Computed values

tetragonal Ni₃Co₄ (I4/mmm, #139) was studied in DFT-LDA, where its net magnetic moment μ equals 1.17 Bohr magnetons per atom.
Within vdW-DF-cx, triclinic C₃₂H₃₀O₈S₂ (P1̄, #2) (P = 1.5 GPa) is found to have a hole eff. mass (directional harmonic avg.) of 5.518 m_e.
Within GGA-PBEsol, trigonal RhFeBaO₆ (P312, #149) (remark: doubtful) is found to have a formation enthalpy of -1.46 eV per atom.
monoclinic NiPd₂ZrSi₄ (Pm, #6) was studied in MACE-MPA-0 (machine-learned potential), where its incompressibility equals 130 GPa.
CdHfN2 (P3m1) was studied in r²SCAN, where its elastic stiffness coefficient c13 equals 96.44 GPa, its elastic stiffness coefficient c33 equals 355.3 GPa, its elastic stiffness coefficient c44 equals 26.84 GPa, its ν_VRH equals 0.342, its longitudinal sound velocity vl (polycrystalline) equals 5.240 km/s and its polycrystalline transverse sound velocity equals 2.569 km/s.
Within MS0, trigonal CrWSi₄C₆ (P3m1, #156) (+0.8% equibiaxial strain in (0001)) is found to have an average DOS within approximately ±0.4 eV of the Fermi level of 0.184 states/eV per atom, a spin polarisation of the electronic states near the Fermi level of 13.48 % and a highest spin magnetic moment among all atomic sites of 2.129 μB.
tetragonal CClN (I4mm, #107) was studied in rVV10, where its mean atomic volume equals 22.5 Å³/atom. Measurements on CClN (Pmmn) find a volume of 21.63 Å³/atom (diffraction).
Within SevenNet-0 (machine-learned potential), tetragonal FeSc₂Mg (P4/mmm, #123) ((001)-plane biaxial strain: +2%, cell clamped out of plane) is found to have a minimum optical phonon frequency ω_min at the Γ point (imaginary modes negative) of 27.22 1/cm.
Within PET-OMAD-S (machine-learned potential), Cu6SnWSe8 (F-43m) is found to have an incompressibility of 52 GPa.
tetragonal MnK₂Cl₄Br₂ (I4/mmm, #139) (under uniaxial strain of +1.2% in the [001] direction) was studied in DFT-LDA, where its theoretical Eg equals 0.72 eV.
orthorhombic AgCo₄WNb₂ (Pmmm, #47) was studied in PET-OMat-S (machine-learned potential), where its mean atomic volume equals 13.8 Å³/atom.
Within r²SCAN, orthorhombic GaHf₃C (Cmcm, #63) is found to have a mean atomic volume of 16.9 Å³/atom.
Sc3Ga2Al2N7 (R3m) was studied in HSE, where its length of lattice vector a equals 3.039 Å, its lattice parameter c equals 51.74 Å, its density equals 5.131 g/cc and its average nearest-neighbour interatomic distance equals 2.127 Å.
trigonal ordered Sc₄.₅Al₁.₅N (P3̄m1, #164) (P = 4 GPa) was studied in GGA-PBEsol (remark: doubtful: the average over energy may be far from the value at the Fermi level itself, and can even change the other way), where its average DOS within approximately ±0.4 eV of the Fermi level equals 0.726 states/eV per atom.
orthorhombic GaIr (Pnma, #62) was studied in GGA-PBEsol, where its mean atomic volume equals 14.6 Å³/atom. Experimentally, GaIr (Pm-3m) has a volume of 13.55 Å³/atom (diffraction).
Within r²SCAN, tetragonal Co₅VNb₄ (P4/mmm, #123) (using the Nb₄VRh₅ cell parameters) is found to have an average DOS within approximately ±0.2 eV of the Fermi level of 1.074 states/eV per atom.
rhombohedral Rh₃Zr₂Y₂ (R3̄m, #166) (-0.5% equibiaxial strain in (0001)) was studied in r²SCAN, where its average DOS within approximately ±0.2 eV of the Fermi level equals 0.550 states/eV per atom, its strain energy equals 0.533 meV/atom and its mean in-plane stress (negative in compression) equals -0.645 GPa.
Within r²SCAN+rVV10, tetragonal NbP (I4₁md, #109) is found to have a mean atomic volume of 15.9 Å³/atom.
Cd2Mg6S5Te3 (P3m1) (-1% biaxial strain in the (0001) plane) was studied in r²SCAN, where its mean atomic volume equals 26.7 Å³/atom.
Within EAM (force field), C15 Mo₂Zr is found to have a mean atomic volume of 18.1 Å³/atom. Experimentally, it has a volume of 18.15 Å³/atom (diffraction).
tetragonal Mn₃Si₄ (I4/mmm, #139) (ferromagnetic) was studied in MS-B86bl (remark: doubtful: it includes the strain energy of another functional's geometry), where its formation enthalpy equals -0.31 eV per atom.
tetragonal FeO₄ (I4̄2m, #121) was studied in LDA+U, where its elastic stiffness coefficient c11 equals 56.76 GPa, its elastic stiffness coefficient c12 equals 7.79 GPa, its elastic stiffness coefficient c13 equals 20.79 GPa, its elastic stiffness coefficient c33 equals 62.30 GPa and its elastic stiffness coefficient c44 equals 11.19 GPa.
A 2D sheet of AgF was studied in rVV10, where its vacuum work function equals 7.52 eV.
rhombohedral Sn₆CuPt (R3̄, #148) was studied in r²SCAN, where its theoretical Eg equals 0.00 eV.
Within GGA-PBEsol, monoclinic PtPdCo₆Cr₈ (P2/m, #10) (using the Ti₈Co₆PdPt cell parameters) is found to have an average DOS within approximately ±0.4 eV of the Fermi level of 1.128 states/eV per atom, a spin polarisation of the electronic states near the Fermi level of 65.88 %, a Voigt–Reuss–Hill shear modulus of 75.69 GPa, a Young's modulus E in the Hill approximation of 188.5 GPa, a highest spin magnetic moment among all atomic sites of 2.401 μB and a ν_VRH of 0.245.
rhombohedral V₆C₃O (R3, #146) was studied in r²SCAN, where its formation enthalpy equals -0.87 eV per atom.
Within HSE, Mg2Fe3Ga (R-3m) is found to have an average DOS within approximately ±0.2 eV of the Fermi level of 0.373 states/eV per atom, a spin polarisation of the electronic states near the Fermi level of -20.53 % and a highest spin magnetic moment among all atomic sites of 2.984 μB.
trigonal Pt₇Co₂ (P3̄1m, #162) was studied in HISS, where its average DOS within approximately ±0.2 eV of the Fermi level equals 0.369 states/eV per atom, its spin polarisation of the electronic states near the Fermi level equals -38.68 % and its highest spin magnetic moment among all atomic sites equals 2.524 μB.
Within GGA-PBEsol, tetragonal Ga₈CoLa₂ (P4/mmm, #123) is found to have a mean atomic volume of 19.2 Å³/atom.
Within PBE0@PBE, trigonal ordered MoSe₀.₂₅Te₁.₇₅ (P3m1, #156) (-1.2% equibiaxial strain in (0001)) is found to have a theoretical Eg (direct) of 1.736 eV.
Within DFT-LDA, monoclinic ordered NbAl₀.₅Ga₀.₅ (P2/c, #13) is found to have an average DOS within approximately ±0.4 eV of the Fermi level of 0.370 states/eV per atom.
Within rVV10, C14H10N4S4 (C2/m) is found to have a mean atomic volume of 11.0 Å³/atom.